{"compound": "AgGaCl4", "space_group": "P-42c", "method": "HSE06", "calculated minimum direct band gap [eV]": 4.64, "calculated band gap in the presence of spin-orbit coupling [eV]": 4.55}
{"compound": "RbMnSn2Br8", "space_group": "P-1", "method": "r2SCAN+U+rVV10", "occupation n_4p per Rb atom": 6.0, "occupied Rb 4p band center relative to the Fermi level [eV]": -10.23, "occupation n_3d per Mn atom": 5.2, "occupied Mn 3d band center relative to the Fermi level [eV]": -3.88, "occupation n_5s per Sn atom": 1.8, "occupied Sn 5s band center relative to the Fermi level [eV]": -5.38}
{"compound": "Y(HSO4)3·H2O", "space_group": "P-1", "method": "HSE06", "calculated minimum direct band gap [eV]": 7.75, "calculated band gap in the presence of spin-orbit coupling [eV]": 7.75}
{"compound": "AgNi2VSe4", "space_group": "P-42m", "method": "r2SCAN", "occupation n_4d per Ag atom": 9.8, "occupied Ag 4d band center relative to the Fermi level [eV]": -4.55, "occupation n_3d per Ni atom": 8.7, "occupied Ni 3d band center relative to the Fermi level [eV]": -2.04, "occupation n_3d per V atom": 4.0, "occupied V 3d band center relative to the Fermi level [eV]": -2.50}
{"compound": "Ti2Fe2Zn", "space_group": "Immm", "method": "r2SCAN", "ρλ along the worst axis [×10⁻¹⁶ Ω m²]": 14.5, "spin polarization of the current [%]": 25}
{"compound": "Na2Eu(CO3)F3", "space_group": "Pbca", "experimental value": "volume 12.52 Å³/atom (diffraction)", "method": "r2SCAN", "average volume per atom [Å³/atom]": 12}
{"compound": "RhPdGa2", "space_group": "P4/mmm", "method": "r2SCAN", "L*": 72, "CIELAB red-green coordinate a*": 2, "b*": -2, "C*ab": 3}
{"compound": "BaPdBi", "space_group": "P63/mmc", "method": "r2SCAN+rVV10", "electronic DOS at the Fermi energy [per eV per atom]": 0.88}